compound & symmetry & case & method & remark & result & lab value \\
\hline
H & Cmmm & - & GW (G0W0 from PBE) & - & calculated E$_g$ (direct) 15.16 eV & H2 (solid, P63/mmc): optical gap 11.1 eV (solid hydrogen, absorption edge, approximate) \\
CoZnO2 & P-6m2 & - & r2SCAN & - & net magnetization 0.75 μB/atom & - \\
Hf$_4$CN$_3$ & Cmmm & - & PBE & doubtful: it includes the strain energy of another functional's geometry & formation energy -1.61 eV per atom & - \\
Hf$_3$SiO$_8$ & Immm & Imm2 ordered phase & HSE06 & doubtful: it includes the strain energy of another functional's geometry & configurational energy (Immm ordering taken as zero) -0.001 meV per atom & - \\
Ti$_2$HfCN$_2$ & Immm & under 4 GPa pressure & PBE & - & a-axis length 3.081 Å; cell length b 4.410 Å; c lattice constant 9.218 Å; volumetric mass density 8.333 g/cm³; average distance from each atom to its closest neighbor 2.168 Å; minimum distance from Ti to its nearest neighbors 2.154 Å & - \\
defect chalcopyrite HgGa$_2$Se$_4$ & I-4 & - & PBE+U & - & electron band mass 0.11 m_0 & - \\
Ta7Fe6 & R-3m & +1.6% biaxial strain in the (0001) plane, other dimensions held & PBEsol & doubtful & E$_{strained}$ − E$_{unstrained}$ 12.25 meV per atom & - \\
ZrSiO$_4$ & Cmmm & - & rigid-ion Morse (force field) & doubtful: it relaxed to a cell whose proportions differ from the given one's by over 8% & shear modulus (VRH average) 117.4 GPa; Young's modulus E in the Hill approximation 309.8 GPa; Poisson's ratio from the Hill-averaged bulk and shear moduli 0.320; polycrystalline P-wave velocity 9.579 km/s; polycrystalline transverse sound velocity 4.933 km/s; elastic Debye temperature θ$_D$ 750.6 K & ZrSiO4 (I41/amd): Debye temperature 718 K (single crystal, from elastic constants, mean sound speed from measured single-crystal elastic constants); ZrSiO4 (phase not stated): shear modulus 109 GPa (isotropic average); ZrSiO4 (zircon, I41/amd): Young's modulus 165 GPa (ceramic, 298 K), Poisson's ratio 0.25 (298 K); ZrSiO4 (zircon, metamict): longitudinal speed of sound 8.308 km/s (single crystal, 298 K, metamict (radiation-damaged), Hill average from single-crystal elastic constants, ultrasonic pulse), transverse speed of sound 4.479 km/s (single crystal, 298 K, metamict (radiation-damaged), Hill average from single-crystal elastic constants, ultrasonic pulse) \\
Ba$_2$TiSnO$_6$ & Fm-3m & under 6 GPa pressure & PBEsol & - & calculated bandgap 3.19 eV & - \\
In$_2$NAs & P3m1 & - & PW91 & - & V/N 22.7 Å³ per atom & - \\
GeSi2N4 & P21/m & +1% biaxial strain in the (100) plane & PBE & - & a-axis length 7.763 Å; cell length b 3.013 Å; c lattice constant 7.897 Å; volumetric mass density 3.840 g/cm³; average distance from each atom to its closest neighbor 1.763 Å; minimum distance from N to its nearest neighbors 1.741 Å & - \\
Al2SeS & - & sheet & r2SCAN & - & lowest zone-centre optic mode frequency (negative when imaginary) 77.13 cm^-1 & - \\
ordered In$_{0.5}$Al$_{0.5}$N & P3m1 & in the InGaN$_2$ lattice & PBEsol & without LO-TO splitting & highest-frequency Γ mode without LO–TO splitting 720 cm^-1 & - \\
BaPbHf2O6 & P4/mmm & - & LDA+U & - & calculated E$_g$ (direct) 3.653 eV & - \\
Ba$_2$ScTaO$_6$ & P4/mmm & - & PET-OMat-S (machine-learned potential) & - & V/N 14.4 Å³ per atom & - \\
MoS$_2$ & - & two-dimensional (2D) nanosheet & HSE06@PBE & - & VBM depth below vacuum 6.06 eV & - \\